Simulation summary

Crystal; Space group; Case; Functional; Result; observed
Pt4Lu3Ge4; Immm; -; DFT-r2SCAN; heat of formation -1.00 eV per atom; -
FeO; I-4m2; -; r²SCAN+U; "maximum atomic magnetic moment μ_max 3.27 μB; spontaneous magnetization 0.00 T; energy change from FM to the most stable non-FM ordering -151.3 meV per magnetic atom"; FeO (Fm-3m): ordered moment 4.03 μB (for Fe, for the composition Fe₀.₉₉O, at 8 K, by neutron diffraction, on a powder)
RbNaN2O6; Cm; -; DFT-HSE06; calculated E_gap 4.97 eV; -
Hg4Cs3F12; P4/mmm; -; DFT-r2SCAN; "theoretical density 6.44 g/cc; cohesive energy of the solid 2.76 eV per atom; N(E_F) 0.25 per eV per atom"; -
Hf3TaFe8; P3m1; -; DFT-r2SCAN; heat of formation -0.20 eV per atom; -
LaFe3Si2; Imma; -; DFT-PBE; "maximum atomic magnetic moment μ_max 1.42 μB; spontaneous magnetization 0.40 T; abs(P(E_F)) 79 %; energy change from FM to the most stable non-FM ordering 9 meV per magnetic atom"; -
claudetite II (arsenic(III) oxide); P2_1/c; -; r²SCAN+D4; heat of formation -1.26 eV per atom; formation enthalpy -313 kcal/mol for As4O6 (monoclinic, 298 K)
BiLiK2; P6_3/mmc; -; DFT-PBE; total magnetic moment per atom 0.00 μ_B/atom; -
strontium molybdate; P-4; -; PBEsol, Reuss's bound at 300 K; B_R (300 K, PBEsol) 60 GPa; SrMoO4 (I41/a): bulk modulus 73 GPa (from elastic constants compiled in Landolt-Börnstein)
YCaLiF6; P-3; -; the RPA on formation and cohesion (on PBEsol's orbitals); "RPA formation energy -3.98 eV per atom; RPA cohesive energy 5.16 eV per atom"; -
Ti2CuO5; C2/c; -; r²SCAN+U; calculated min. direct gap 1.24 eV; -
NbMnBr6; R-3; u: 5.6, double counting: following, kelvin: 600; PBEsol+DMFT at 600 K with U = 5.6 eV; spectral weight on magnetic ions normalised to the total at the poorer edge of the DMFT energy gap, assigned 0 if there is no gap or a broad band sets it 0.0 %; -